First-principles data

At the r²SCAN+D3(BJ) level, C9H5N (P-1) (+3% biaxial strain in the (010) plane) shows a longest distance from H to its first shell of neighbours of 1.085 Å and a strain normal to the (010) plane of -1.079 %. At the HISS level, GdY3Al4O12 (Pm) (on the lattice of GdY3Sc4O12) shows a computed band gap of 7.12 eV. At the PBEsol level, CaPbHgO₂Cl₂ (Cm) (remark: doubtful) shows a hole mass (harmonic mean over directions) of 1.655 m_e. According to r2SCAN, MgScAg₂ (P4/mmm) has a density of 6.199 g/cm³, a mean distance to the nearest neighbour of 2.909 Å, a lattice constant a of 3.359 Å, a lattice constant c of 6.767 Å and a mean distance from the Sc site to its 14 nearest neighbours of 3.117 Å. According to DD-RSH-CAM, CaTiGe₂O₇ (C2) has a computed band gap of 6.79 eV. According to r2SCAN, WRu₆Si₅ (Cmmm) has an elastic Debye temperature of 432.2 K. At the HSE06 level, Sn2BiNbO6 (R3) (+1.5% uniaxial strain along [11-20]) shows a computed band gap of 2.63 eV. At the PET-OMat-S (machine-learned potential) level, Pd2NiSn (P4/mmm) shows a lowest optical phonon at the zone centre (negative if imaginary) of 104.1 cm⁻¹. At the PBEsol level, alpha-Ti₃C₂Si (+0.75% [112̄0]/[0001] shear strain) shows a computed band gap of 0.00 eV. As measured, unstrained Ti3C2Si (P63/mmc) has a band gap of 0 eV (a metal, no gap). According to r2SCAN, SrLi₂Pt (Cmcm) has an elastic Debye temperature of 206.2 K. According to MACE-MPA-0 (machine-learned potential), Mg₆Ni₈ZnCd (Cmmm) (remark: doubtful: it relaxed to a cell whose proportions differ from the given one's by over 8%) has an energy of formation of -0.14 eV/atom. At the AM05+SOC level, 1T-VSe₂ (P3̄m1) (under an applied pressure of 0.5 GPa) shows a density of states within about 0.2 eV of the Fermi level of 0.601 states/eV per atom, a largest spin moment on one atom of 0.691 μB and a largest orbital moment on one atom, in size of 0.008 μB. At the PBEsol level, CrC (I4₁/amd) (remark: doubtful: the cell's symmetry or starting geometry may have kept it from a lower structure) shows a spin polarisation near the Fermi level of 30.24 % and a largest spin moment on one atom of 0.542 μB. At the HSE06 level, Mg₂AgAlS₄ (Aem2) shows a density of 2.934 g/cm³, a mean distance to the nearest neighbour of 2.332 Å, a lattice constant a of 7.885 Å, a lattice constant b of 7.881 Å and a lattice constant c of 11.36 Å. At the revTPSS level, Hf3TaSn2 (P-3m1) (remark: doubtful: it includes the strain energy of another functional's geometry) shows an energy of formation of -0.32 eV/atom. According to MACE-MPA-0 (machine-learned potential), Zr₆IrSb₂ (P6̄2m) has a volume of 21.7 Å³/atom. At the GFN1-xTB (tight binding) level, NbPt₃S₈ (C2/m) shows a density of states within about 0.4 eV of the Fermi level of 0.431 states/eV per atom. At the PBEsol level, Ba₃Ge₂Si₂ (Immm) (under an applied pressure of 4.5 GPa) shows a volume of 26.0 Å³/atom. At the r2SCAN level, ordered NiGe₀.₅Si₀.₅ (P2₁/m) (+2% (001) biaxial strain, out-of-plane dimension fixed) shows a density of states within about 0.2 eV of the Fermi level of 0.266 states/eV per atom, an energy relative to the unstrained cell of 11.60 meV/atom and a mean in-plane stress, positive in tension of 7.152 GPa. At the r2SCAN level, CuInSn (F-43m) (-1% uniaxial strain along [100]) shows a density of 7.700 g/cm³, a mean distance to the nearest neighbour of 2.743 Å, a shortest distance from Cu to its first shell of neighbours of 2.742 Å and a longest distance from Cu to its first shell of neighbours of 2.759 Å. At the r²SCAN+rVV10 level, CoCu₃Sn₄ (P3̄m1) shows a volume of 17.8 Å³/atom. At the PBEsol level, Cr₄TiSe₈ (P3̄m1) shows a net moment of 0.82 μB/atom. According to CHGNet 0.3.0 (machine-learned potential), MnAl (Pm3̄m) (remark: doubtful: the cell is unstable against strain in DFT) has a shear modulus (Hill average) of 23.48 GPa, a Young's modulus (Hill average) of 65.06 GPa, an elastic constant C11 of 108.6 GPa, an elastic constant C12 of 87.62 GPa, an elastic constant C44 of 39.92 GPa and a Poisson's ratio (Hill average) of 0.385. At the SevenNet-0+D3(BJ) (machine-learned potential) level, BeHg₂SeTe₂ (Imm2) (remark: doubtful: it relaxed to a cell whose proportions differ from the given one's by over 8%) shows a volume of 27.6 Å³/atom. At the MACE-MPA-0 (machine-learned potential) level, In4SnSb2Se (I-42m) shows a shear modulus (Hill average) of 15.36 GPa, a Young's modulus (Hill average) of 40.85 GPa, an elastic constant C11 of 52.99 GPa, an elastic constant C12 of 34.07 GPa, an elastic constant C13 of 33.02 GPa and an elastic constant C33 of 52.97 GPa. At the HSE06+D3(BJ) level, C₆H₄N₂Se (P2₁/c) (under an applied pressure of 1.5 GPa) shows a volume of 10.8 Å³/atom. Measurements on C6H4N2Se (P21/c) at ambient pressure find a volume of 12.63 Å³/atom (291 K, diffraction). At the rVV10 level, C₅BCl₂MnO₅ (Fdd2) (under an applied pressure of 3 GPa) shows a mean electron mass of 1.91 m_e. According to vdW-DF3-opt2, ordered V₃Te₀.₅Se₀.₅ (P3) (under an applied pressure of 12 GPa) has a density of states within about 0.4 eV of the Fermi level of 0.600 states/eV per atom. According to PBEsol, Hg2Zn5O7 (I-4m2) (remark: without LO-TO splitting) has a top optical phonon of 514 cm-1. According to rev-vdW-DF2, TeOCl₄ (I4/m) (remark: doubtful: two programs disagree under rev-vdW-DF2) has a computed smallest direct gap of 0.907 eV. According to HISS, AlBi₂Se₄ (R3̄m) (same cell size and shape as InBi₂Se₄) has a density of states within about 0.2 eV of the Fermi level of 0.448 states/eV per atom. At the MN15-L level, Zn₂SnGeW₂O₁₂ (P3̄) shows a computed band gap of 3.01 eV.